Calculated properties

tetragonal WSi2 (I4/mmm) | PET-OMat-S (machine-learned potential) (remark: without LO-TO splitting) | highest optical phonon frequency at Γ 433 cm⁻¹; vs observed: WSi2 (I4/mmm): highest zone-centre phonon 450 cm⁻¹ (film, Raman scattering)
NbVMoO8 (Cm), -1% uniaxial strain along [001] | DFT (r2SCAN) | cell parameter a 20.06 Å | cell parameter along the b axis 3.733 Å | c-axis lattice parameter 3.923 Å | density 4.158 g/cm³ | average nearest-neighbor distance 1.781 Å | shortest center-to-vertex distance in the V coordination polyhedron 1.612 Å
La2AuAgSb4 (P-4m2) | DFT (PBEsol) | formation energy per atom -0.80 eV atom⁻¹
Nb2O5 (P2/m) | HSE06@PBE | computed smallest direct gap 4.307 eV; vs observed: Nb2O5 (orthorhombic, Pbam): band gap 3.5 eV
PdZr3Ni2Si3 (P3m1) | SevenNet-0 (machine-learned potential) | shear modulus (VRH average) 20.56 GPa | E_VRH 58.73 GPa | C11 165.9 GPa | C12 130.1 GPa | C13 127.2 GPa | C33 138.0 GPa
Sr2CoWS6 (Fm-3m) | vdW-DF2 (remark: doubtful) | DOS within ~0.2 eV of E_F 0.478 states/eV per atom | degree of spin polarisation around E_F -9.98 %
WMo3S8 (Pmm2), biaxially strained by +1.6% in the (001) plane | PBE+D3(BJ) | volume per atom 17.8 Å³/atom
TiMoGe (P-62m) | PET-OMat-S (machine-learned potential) | incompressibility 169 GPa
Ge3Si5 (Cmm2), uniaxial strain ∥ [010]: -0.8% | PBE0@PBE | computed band gap 1.45 eV
Al7Te10 (R32) | DFT (PBEsol) | directional harmonic mean hole mass ⟨1/m_h*⟩⁻¹ 2.551 m_0
NbAlBi (Cc) | DFT (PBE) | DOS within ~0.4 eV of E_F 0.602 states/eV per atom
cubic BaZrO3 (Pm-3m), under 4 GPa | hybrid DFT (HSE06) | computed smallest direct gap 5.031 eV; vs observed: BaZrO3 (cubic perovskite, Pm-3m) at ambient pressure: smallest direct gap 4.89 eV (UV-visible transmittance)
MgCo2Sn2S2 (C2/m) | DFT (PBE) | volume per atom 17.7 Å³/atom
AgLiTa2O6 (Cmmm) | DFT (PBE) | electron band mass 0.43 m_0
diamond (C) | DFT (PBEsol) (remark: without LO-TO splitting) | highest optical phonon frequency at Γ 1306 cm⁻¹; vs observed: highest zone-centre phonon 1332 cm⁻¹ (diamond, single crystal, T2g, Raman)
TaP4 (P4/mmm) | DFT (r2SCAN) (remark: doubtful: it includes the strain energy of another functional's geometry) | formation energy per atom -0.22 eV atom⁻¹
GaAlSeO6 (P-42_1m), same cell size and shape as GaAlTeO6 | DFT (PBE) | computed band gap 0.00 eV
Sc2InAlO6 (R3), under 2 GPa | WC | volume per atom 11.0 Å³/atom
AlB3P4 (Imm2) | r²SCAN+D3(BJ) | volume per atom 16.6 Å³/atom
Na2CoMo2O8 (P-1) | PBE+U | max. atomic spin moment m_s 2.720 μ_B
CdSnO3 (C2/m) | HSEsol | computed band gap 2.17 eV; vs observed: CdSnO3 (Pnma): optical gap 3.0 eV (at an unstated temperature)
SnSi5 (P3m1) | GFN1-xTB (tight binding) (remark: without LO-TO splitting) | highest optical phonon frequency at Γ 467 cm⁻¹
Rh6PtNi (P-6m2) | MACE-MPA-0 (machine-learned potential) | shear modulus (VRH average) 97.01 GPa | E_VRH 257.4 GPa | C11 434.7 GPa | C12 198.0 GPa | C13 158.0 GPa | C33 353.6 GPa
Cd5HgS2Se4 (P3m1), biaxially strained by +1.6% in the (0001) plane | DFT-LDA | volume per atom 26.8 Å³/atom
SiO2 (I4_1/amd) | DFT (PBEsol) | density 3.844 g/cm³ | average nearest-neighbor distance 1.766 Å | cell parameter a 3.501 Å | c-axis lattice parameter 8.471 Å | minimum nearest-neighbour distance for Si 1.766 Å; vs observed: SiO2 (hexagonal): density 2650 kg/m³ (298 K)
Eu2GaAl3 (R-3m), -2.25% biaxial strain in the (0001) plane | DFT (PBEsol) | max. atomic spin moment m_s 6.521 μ_B | strain-induced change in total energy 10.04 meV atom⁻¹ | direction-averaged in-plane stress σ_ip (positive for tension) -3.489 GPa
Ru2CuNi (Pmmm) | PET-OMat-S (machine-learned potential) | volume per atom 12.7 Å³/atom
MgSiO3 (R3c), uniaxial strain ∥ [1-100]: -0.8% | revPBE | volume per atom 8.7 Å³/atom; vs observed: unstrained MgSiO3 (Pbca): volume 10.42 Å³/atom (diffraction)
Cd2Ta2O7 (Fd-3m), +3% uniaxial strain along [110], other dimensions held | HSE06@PBE | computed smallest direct gap 3.905 eV
BaSi6N8 (Imm2) | DFT (PBE) | computed band gap 3.27 eV
Fe2SeTe (Pmmn), uniaxial strain ∥ [001]: -0.8% | SevenNet-0 (machine-learned potential) (remark: doubtful: it relaxed to a cell whose proportions differ from the given one's by over 8%) | volume per atom 16.7 Å³/atom
SbSBr (Pnma) | PET-MAD-S 1.6+D3(BJ) (machine-learned potential) | volume per atom 26.9 Å³/atom; vs observed: volume 26.01 Å³/atom (diffraction)